DFT results

SCAN gives half-Heusler TiPtSn a V/N of 19.4 Å³/atom. As measured, TiPtSn (F-43m) has a volume of 19.48 Å³/atom (diffraction).

HSE06 with spin-orbit coupling predicts that trigonal Pd3P2S8 (palladium thiophosphate) (space group P-3m1, no. 164) (geometry optimized at the r²SCAN+rVV10 level) has a computed Eg of 2.54 eV. In experiments on Pd3P2S8 (P-3m1), the band gap is 2.12 eV.

HSE06 predicts that orthorhombic LiEuPSe4 (space group Ama2, no. 40) has a formation energy of -1.03 eV/atom.

HSE06 gives Fe2P (space group P-62m) (remark: in the listed cell's axes, as a mean over any domains of the calculated Amm2 structure) an elastic constant C11 of 207 GPa, an elastic constant C12 of 60.6 GPa, an elastic constant C13 of 74.8 GPa, an elastic constant C33 of 168 GPa, an elastic constant C44 of 71.0 GPa and an elastic constant C66 of 73.1 GPa.

r2SCAN+rVV10 gives rhombohedral Sc3CrO6 (space group R-3, no. 148) (remark: the highest polar mode's) a frequency of the q = 0 transverse optical mode of 639 cm-1.

PBE predicts that Heusler Co2FeGe (space group Fm-3m, no. 225) has a m_spin(Co) of 1.41 μB and a m_spin(Fe) of 2.87 μB. In the lab, it shows an ordered moment of 2.56 μB (for Fe, 5 K, powder neutron diffraction).

r2SCAN+D3, under hydrostatic pressure gives siderite (FeCO3) (space group R-3c) (remark: D3 may have made this false) a bulk modulus B0 of 124 GPa. Measurements on it find a bulk modulus of 123.7 GPa (siderite).

B3LYP gives SrFe12O19 (space group P63/mmc) a computed Eg of 2.69 eV. When it is measured, the smallest direct gap is 1.7 eV.